1. SrSe in P63/mmc: DFT (LDA) (remark: without LO-TO splitting) top optical phonon 186 cm⁻¹
2. Ta₂Mo₂GeSi in P4mm: DFT-PBEsol (remark: without LO-TO splitting) top optical phonon 394 cm⁻¹
3. Al<sub>2</sub>ZnAu<sub>3</sub> in P4/mmm, no. 123: MACE-MPA-0 (machine-learned potential) (remark: without LO-TO splitting) top optical phonon 255 cm⁻¹
4. trigonal Se in P3121, +2% uniaxial strain along [0001]: r2SCAN+D3(BJ) (remark: without LO-TO splitting) top optical phonon 230 cm⁻¹ [experiment: unstrained Se (chain-structured selenium, P3121): highest zone-centre phonon = 236 cm⁻¹ (powder, Raman spectroscopy)]